Formula & Symmetry & System & Functional & V/N [Å3/atom] & expt. \\
\hline
Ba2LaNbO6 & C2/m & - & PBEsol & 15.9 & volume = 16.10 Å³/atom (diffraction) \\
Fe$_2$Ni$_3$ & P$\bar{3}$m1 & (0001) in-plane biaxial strain of -3% & EAM (force field) & 10.4 & - \\
Sc$_3$Co$_2$Ge$_3$ & Cmcm & (001) in-plane biaxial strain of +1% & r2SCAN & 16.5 & unstrained Sc3Co2Ge3 (Cmcm): volume = 16.76 Å³/atom (diffraction) \\
GaGeSbTe$_4$ & I$\bar{4}$m2 & - & PBEsol & 28.5 & - \\
Mo$_6$BC$_3$ & Amm2 & - & PET-OMAD-S (machine-learned potential) & 10.9 & - \\
CoNiSi$_4$ & P4/mmm & - & GFN1-xTB (tight binding) & 14.2 & - \\
InGaSeTe & R3m & (0001) in-plane biaxial strain of +0.5% & PET-OMAD-S+D3(BJ) (machine-learned potential) & 27.5 & - \\
zinc-blende InSb & F$\bar{4}$3m & (111) in-plane biaxial strain of -1% & PET-OMat-S (machine-learned potential) & 36.0 & unstrained InSb (F-43m): volume = 34.12 Å³/atom (diffraction) \\